First-principles data

With HSE06, we obtain for AsTeSe (#12) a calculated band gap of 0.95 eV.
Calculations on BiTmTe3 (#160) with HSE06 (remark: 4f levels left out) yield a calculated band gap of 1.47 eV.
Calculations on CdMg2TeSe2 (#156) with HSE06 yield a calculated band gap of 1.79 eV.
Calculations on Al2CdO4 (#148) with HSE06 with spin-orbit coupling yield a calculated band gap of 4.49 eV.
Calculations on CuRhZr2 (#11) with r2SCAN+rVV10 yield a calculated band gap of 0.00 eV.
Calculations on 1:2 ordered perovskite Nb2CaBa3O9 with G0W0 with spin-orbit coupling yield a calculated band gap of 4.73 eV.
With HSEsol, we obtain for Al8In3LuSb12 (#1) a calculated band gap of 1.67 eV.
With r2SCANh, we obtain for chalcopyrite BeSiAs2 (I-42d) a calculated band gap of 1.76 eV.
With an optimally tuned hybrid with spin-orbit coupling, we obtain for wolframite-type TaScO4 a calculated band gap of 6.43 eV.
Calculations on Zn3Te2Se (#9) with HSE06 yield a calculated band gap of 2.22 eV.
Calculations on ZnRbP (#194) with HSE06 yield a calculated band gap of 1.42 eV.
With DD-r2SCANH, we obtain for ErSm3O6 (#206) (remark: 4f levels left out) a calculated band gap of 6.14 eV.
Calculations on Ti3ZrPb4O12 (#107) with G0W0 with spin-orbit coupling yield a calculated band gap of 3.43 eV.
Calculations on Mg4ZnSe5 (P21) with G0W0 with spin-orbit coupling yield a calculated band gap of 4.08 eV.
Calculations on Sr16HfSn15O48 (I4/m) with HSE06 yield a calculated band gap of 3.77 eV.
Calculations on InCaF5 (#15) with r2SCAN yield a calculated band gap of 5.94 eV.
With r2SCAN+rVV10, we obtain for Sc2GeTe4 (Fd-3m) a calculated band gap of 0.59 eV.
With HSE06, we obtain for KGeON (Pca21) a calculated band gap of 4.55 eV.
Calculations on Na2LiAlF6 (P21/c) with HSE06 yield a calculated band gap of 10.05 eV.
With r2SCAN, we obtain for Al5Cu5Sr2 (#65) a calculated band gap of 0.00 eV.
Calculations on Al2CaS4 (#164) with HSE06 yield a calculated band gap of 2.73 eV. In the lab, Al2CaS4 (Fddd) shows a band gap of 4.83 eV (single crystal, 13 K, optical absorption).
Calculations on alpha-P4S4 (C2/c) with r2SCAN+rVV10 yield a calculated band gap of 2.17 eV.
With HSE06, we obtain for SnCs3Te3 (#15) a calculated band gap of 1.87 eV.
Calculations on Al3GaN4 (#6) with G0W0 with spin-orbit coupling yield a calculated band gap of 5.52 eV. As measured, Al0.75Ga0.25N (alloy, wurtzite, P63mc) has a band gap of 5.25 eV (film, 300 K, deep-UV photoluminescence).